Simulation summary

When BiSbTe3 (P2/m) is calculated with PBE+D3(BJ), the volume per atom is 33 A^3/atom.
We ran GGA-PBE on rhombohedral CGeSi2 (R3m) and found that its volume per atom is 15 A^3/atom.
When CuAl2-type chromium diantimonide is calculated with MACE-MPA-0 (machine-learned potential), the volume per atom is 21 A^3/atom. In the lab, CrSb2 (Pnnm) shows a volume of 22.59 Å³/atom (diffraction).
We ran GGA-PBEsol on D022 vanadium trialuminide and found that its volume per atom is 14 A^3/atom.
We ran PET-OMAD-S (machine-learned potential) on zircon-type scandium orthophosphate and found that its volume per atom is 10 A^3/atom. When ScPO4 (I41/amd) is measured, the volume is 10.50 Å³/atom (diffraction).
We ran PBE+D3 on monoclinic ordered Cd0.25Zn0.75Se0.25S0.25Te0.5 (Cm) and found that its volume per atom is 26 A^3/atom.
We ran GGA-PBE on monoclinic F3Li2N3Nb2 (C2) and found that its volume per atom is 12 A^3/atom.
When C14 Cr2Nb is calculated with r²SCAN, the volume per atom is 14 A^3/atom. In the lab, Cr2Nb (Fd-3m) shows a volume of 14.13 Å³/atom (diffraction).
When tetragonal TlGaTe2 (thallium gallium telluride) (I4/mcm) is calculated with BLYP, the volume per atom is 36 A^3/atom. When it is measured, the volume is 30.48 Å³/atom (diffraction).
When monoclinic ordered Ta0.75Nb0.25N (C2) is calculated with GGA-PBE, the volume per atom is 11 A^3/atom.
We ran r²SCAN on Cd3HgS4 (Cm) and found that its volume per atom is 26 A^3/atom.
We ran PET-OMAD-S (machine-learned potential) on InGa3Sb4 (P-43m) and found that its volume per atom is 30 A^3/atom.
When monoclinic As2S2Se (Cm) is calculated with rev-vdW-DF2, the volume per atom is 22 A^3/atom.
We ran SevenNet-0+D3(BJ) (machine-learned potential) on monoclinic BGa2P3 (Pm) and found that its volume per atom is 17 A^3/atom.
We ran revPBE on Ir2RhCo9 (P-62m) and found that its volume per atom is 12 A^3/atom.
We ran MACE-MPA-0+D3(BJ) (machine-learned potential) on monoclinic BaSO3 (barium sulfite) (P21/m) and found that its volume per atom is 17 A^3/atom.
When orthorhombic ordered K0.5Na0.5AuS (Amm2) is calculated with MACE-MPA-0 (machine-learned potential) (remark: doubtful: it relaxed to a cell whose proportions differ from the given one's by over 8%), the volume per atom is 29 A^3/atom.
When clinoenstatite-type magnesium metagermanate is calculated with GGA-PBE, the volume per atom is 11 A^3/atom. Experimentally, it has a volume of 10.88 Å³/atom (293 K, diffraction).
When tetragonal FeMnNi2Pt4 (I4/mmm) is calculated with r²SCAN, the volume per atom is 14 A^3/atom.
We ran PET-OMat-S (machine-learned potential) on Na3BSe2S (Cc) and found that its volume per atom is 24 A^3/atom.
When YAl4GaN6 (C2) is calculated with r²SCAN, the volume per atom is 10 A^3/atom.
We ran GGA-PBEsol on rhombohedral GaInO3 (R3c) and found that its volume per atom is 11 A^3/atom. As measured, GaInO3 (P63/mmc) has a volume of 11.42 Å³/atom (diffraction).
We ran MACE-MPA-0 (machine-learned potential) on orthorhombic NbSi6Ta2 (C222) and found that its volume per atom is 15 A^3/atom.
We ran GGA-PBEsol on monoclinic Al3Ga2N6Sc (C2/m) and found that its volume per atom is 9 A^3/atom.